{"formula": "monoclinic As2 Ba6 K3 O3 Sb1", "sg": "C2/m", "xc": "PBEsol", "volume [Å³/atom]": 28.5}
{"formula": "rhombohedral Ag2 Cl6 K1 Sb1", "sg": "R3", "xc": "WC", "volume [Å³/atom]": 29.3}
{"formula": "orthorhombic C13H16Ru", "sg": "P2_12_12_1", "case": "at 2 GPa", "xc": "rVV10", "volume [Å³/atom]": 7.7, "expt.": "C13H16Ru (P212121) at ambient pressure: volume 8.90 Å³/atom (150 K, diffraction)"}
{"formula": "rhombohedral arsenic trioxide", "sg": "R3m", "case": "-3% uniaxial strain along [1-100]", "xc": "LDA", "remark": "doubtful: it relaxed to a cell whose proportions differ from the given one's by over 8%", "volume [Å³/atom]": 16.2, "expt.": "unstrained As2O3 (P21/c): volume 15.41 Å³/atom (diffraction)"}
{"formula": "monoclinic Cu6 Ge2 In1 Y6", "sg": "C2/m", "case": "at 10 GPa", "xc": "PET-OMat-S (machine-learned potential)", "volume [Å³/atom]": 18.1}
{"formula": "Hg8SeTe7", "sg": "Pmm2", "case": "-1.2% biaxial strain in the (001) plane", "xc": "PET-OMAD-S (machine-learned potential)", "volume [Å³/atom]": 33.7}
{"formula": "Co6PtNi", "sg": "C2/m", "case": "-2.4% uniaxial strain along [100]", "xc": "PBEsol", "volume [Å³/atom]": 11.0}
{"formula": "Sc6AlGaO2", "sg": "Fmmm", "case": "-1% uniaxial strain along [010]", "xc": "HSE06", "volume [Å³/atom]": 16.9}